DFT results

When BN in P$\bar{6}$m2 (at 3 GPa) is calculated with r²SCAN+rVV10, the volume is 8 Å^3/atom. In the lab, BN (F-43m) at ambient pressure shows a volume of 5.91 Å³/atom (diffraction).